| compound | symmetry | system | method | remark | result | experiment |
|---|---|---|---|---|---|---|
| Ba₃CaZn₂N₂Sb₂ | Pm | - | r²SCAN | - | volume 27.3 Å³/atom | - |
| thorium monoantimonide | - | (110)-oriented slab, ~11 Å thick, outermost Th replaced by La | r²SCAN | - | work function 3.60 eV | - |
| Zr₃CoNi₂Al₃ intermetallic | P-62m | (10-10) slab, d_slab = 5.9 Å | MS-B86bl | - | work function 3.36 eV | - |
| paraelectric barium aluminum oxide | - | substitutional Pb on the Al site (Pb_Al), 25% Pb doping | optPBE-vdW | - | calculated widest gap near the Fermi level 2.554 eV; calculated gap between filled and empty levels 0.000 eV | BaAl2O4 (P63): optical gap 6.5 eV (roughly, at 10 K, by ultraviolet excitation spectroscopy, on a powder) |
| zirconium indium carbide Zr₃InC | Pm-3m | - | r2SCAN+SOC | - | density of states within about 0.4 eV of the Fermi level 0.509 states/eV per atom | - |
| potassium barium antimonide KBaSb | F-43m | (1 1 0) slab, d_slab = 8.6 Å | HISS | - | calculated band gap 1.20 eV | - |
| Hf₄NbMoC₄N₂ | C2 | - | PET-MAD-S 1.6 (machine-learned potential) | - | bulk modulus 252 GPa | - |
| Mg₂Pd₃Sn₃ intermetallic | P6₃/mcm | - | r²SCAN | - | formation energy -0.46 eV/atom | - |
| BaAgSn intermetallic | P4/nmm | (1 0 0) slab, d_slab = 4.9 Å | SevenNet-l3i5 (machine-learned potential) | - | surface energy 0.45 J/m2 | - |
| TiAgCu₄ intermetallic | F-43m | - | v2-sregTM | - | density of states within about 0.4 eV of the Fermi level 0.602 states/eV per atom | - |
| strontium nickel hydride SrNiH₆ | R-3m | neutral H vacancy (V_H), 32-atom host supercell | HSE06 | - | calculated widest gap near the Fermi level 1.831 eV; calculated gap between filled and empty levels 1.831 eV; net spin moment of the cell 1 μB; largest spin moment on one atom 0.574 μB | - |
| strontium scandium bismuth sulfide Sr₂Sc₂Bi₂S | I4/mmm | neutral S vacancy (V_S), 35-atom cell, chemical potentials of the pure elements | PET-OMat-S (machine-learned potential) | - | formation energy 3.65 eV | - |
| Sr₂PtZn₃Ga₄ intermetallic | C222 | substitutional Al on the Zn site (Al_Zn) (5-fold site), sublattice concentration 1/9 | PBEsol | - | substitution energy 0.06 eV | - |
| Ag₂GaGeTe₄ | I-4 | - | r²SCAN | - | density of states within about 0.4 eV of the Fermi level 0.313 states/eV per atom | - |
| ordered CdS₀.₂₅Se₀.₇₅ | Pmm2 | substitutional P on the S site (P_S), sublattice concentration 1/4 | vdW-DF2 | doubtful: it includes the strain energy of another functional's geometry | substitution energy 2.16 eV | - |
| FeCu8 | I4/mmm | (001) surface, 7.1 Å film | r²SCAN | not the ground state | density of states within about 0.2 eV of the Fermi level 0.456 states/eV per atom; spin polarisation near the Fermi level -24.04 %; largest spin moment on one atom 3.310 μB | - |